DFT results

monoclinic NbBiLi₂O₆ in C2/m, no. 12 by SevenNet-0 (machine-learned potential) => volume 13.3 A^3/atom
monoclinic ZrO2 in P21/c by SevenNet-0 (machine-learned potential) => volume 12.2 A^3/atom [experiment: volume 11.72 Å³/atom (diffraction)]
spinel magnesium indate in Fd3̄m, no. 227 by SevenNet-l3i5 (machine-learned potential) => volume 13.3 A^3/atom
cubic SnTlCsCl₆ in F4̄3m, no. 216 by PET-OMat-S (machine-learned potential) => volume 32.3 A^3/atom
hexagonal MgAgY in P6̄2m, no. 189 by r2SCAN => volume 23.4 A^3/atom [experiment: volume 23.37 Å³/atom (diffraction)]
rhombohedral BiSbSeTe₂ in R3m, no. 160 by PBE+D3(BJ) => volume 30.5 A^3/atom
hcp aluminium in P6₃/mmc, no. 194 by MACE-MPA-0 (machine-learned potential) => volume 16.5 A^3/atom [experiment: Al (Fm-3m): volume 16.60 Å³/atom (diffraction)]
monoclinic ordered FeGe₀.₅Si₀.₅ in P2₁, no. 4 by PET-OMat-S (machine-learned potential) => volume 11.8 A^3/atom
tetragonal strontium titanium trioxide in P4/mbm, no. 127 by rigid-ion Morse (force field) => volume 12.1 A^3/atom [experiment: SrTiO3 (Pm-3m): volume 11.85 Å³/atom (diffraction)]
Au2GaSn2Sb in P-4m2 by PBEsol => volume 23.6 A^3/atom
monoclinic MoW₂S₆ in Cm, no. 8 by PBE+D3(BJ) => volume 17.3 A^3/atom
cubic ordered Al₀.₂₅Ga₀.₇₅P in P4̄3m, no. 215 by PBEsol => volume 20.6 A^3/atom
trigonal AlGa₂AsSb₂ in P3m1, no. 156 by PET-OMat-S (machine-learned potential) => volume 28.0 A^3/atom
Ni3Cu2Al5 in P4/mmm by PBE => volume 12.6 A^3/atom
monoclinic ZnPtZr₄ in C2/m, no. 12 by PET-OMAD-S (machine-learned potential) => volume 19.5 A^3/atom
TiTaAl4 in Amm2 by PBEsol => volume 15.7 A^3/atom
PdPt3 in Pm-3m by PBEsol => volume 14.8 A^3/atom
tetragonal platinum dibismuthide in I4/mmm, no. 139 by MACE-MPA-0 (machine-learned potential) => volume 25.9 A^3/atom [experiment: PtBi2 (Pa-3): volume 25.09 Å³/atom (diffraction)]
B1 yttrium(III) nitride by PBE => volume 14.7 A^3/atom [experiment: volume 14.50 Å³/atom (diffraction)]
TaS4 in P4/mcc by WC => volume 18.4 A^3/atom
rhombohedral TiGa in R3̄m, no. 166 by MACE-MPA-0 (machine-learned potential) => volume 16.2 A^3/atom
tetragonal lutetium orthotantalate in I4₁/amd, no. 141 by r2SCAN => volume 14.2 A^3/atom [experiment: LuTaO4 (P2/c): volume 11.92 Å³/atom (diffraction)]
orthorhombic ordered HfGa₀.₅Al₀.₅ in Cmmm, no. 65 by PBE => volume 18.7 A^3/atom
tetragonal Zr₃CN₂ in I4/mmm, no. 139 by PBE => volume 12.5 A^3/atom